According to DFT-LDA, IrIn₆ [P4/mmm, tetragonal] ((110) in-plane biaxial strain of -3%) has a calculated band gap of 0.00 eV.

At the r²SCAN+rVV10 level, Pt₂CoAl [P4/mmm, tetragonal] shows a magnetic moment of 0.52 μB per atom.

At the r2SCAN meta-GGA level, Mg₂HgZnTe₄ [Pmm2, orthorhombic] ((100) in-plane biaxial strain of +1.6%) shows a lowest optical phonon at the zone centre (negative if imaginary) of 27.49 cm⁻¹.

According to GGA-PBEsol, indium orthophosphate [I4̄, tetragonal] has a bulk modulus of 18 GPa. In experiments on InPO4 (Cmcm), the bulk modulus is 97 GPa (powder, synchrotron XRD in a diamond anvil cell).

According to GGA-PBEsol, TaNiIr₂ [I4̄m2, tetragonal] has a lowest optical phonon at the zone centre (negative if imaginary) of 100.1 cm⁻¹.

According to MS-PBEl, Cd3ZnTe4 [I-42m] has a calculated smallest direct gap of 0.955 eV.

According to GGA-PBEsol, TiCuAl₂ [I4̄m2, tetragonal] has a density of states within about 0.2 eV of the Fermi level of 0.743 states/eV per atom, a mean Fermi velocity of 3.756 10⁵ m/s, a shear modulus (Hill average) of 58.03 GPa, a Young's modulus (Hill average) of 149.8 GPa, a Drude plasma energy (mean over directions) of 4.699 eV and a Drude plasma energy (in the basal plane) of 4.300 eV.

According to rev-vdW-DF2, NaCuC2 [P4/mmm] (-1% uniaxial strain along [100]) has an energy relative to the unstrained cell of 0.288 meV/atom and a uniaxial stress, positive in tension of -0.417 GPa.

According to r2SCAN meta-GGA, Li₂TlPO₄ [I4̄2m, tetragonal] (under uniaxial strain of -0.5% in the [100] direction) (remark: without LO-TO splitting) has a highest zone-center phonon of 984 cm⁻¹.

At the GGA-PBEsol level, PdAuNiSn2 [P3m1] (-0.5% biaxial strain in the (10-10) plane) shows a volume of 18.0 Å³ per atom.

According to HSE06 hybrid DFT, KAgSe [P6₃/mmc, hexagonal] has a formation energy of -0.81 eV per atom.

At the PBEsol+D3 level, In₂GaAlAs₄ [R3m, rhombohedral] (remark: doubtful: the gap is so narrow that the bands may be crossed or inverted) shows a calculated smallest direct gap of 0.095 eV.

According to PBEsol+SOC, HfMnRuRh [F4̄3m, cubic] has a magnetic moment of 1.05 μB per atom.

According to revM11, BSi₂P [I4̄2d, tetragonal] has a calculated band gap of 5.00 eV.

At the HSE06 hybrid DFT level, CaPd₂Sb [R3̄m, rhombohedral] (remark: without LO-TO splitting) shows a highest zone-center phonon of 199 cm⁻¹.

According to GGA-PBEsol, SrGaSb [P3m1] has a lowest optical phonon at the zone centre (negative if imaginary) of 112.5 cm⁻¹.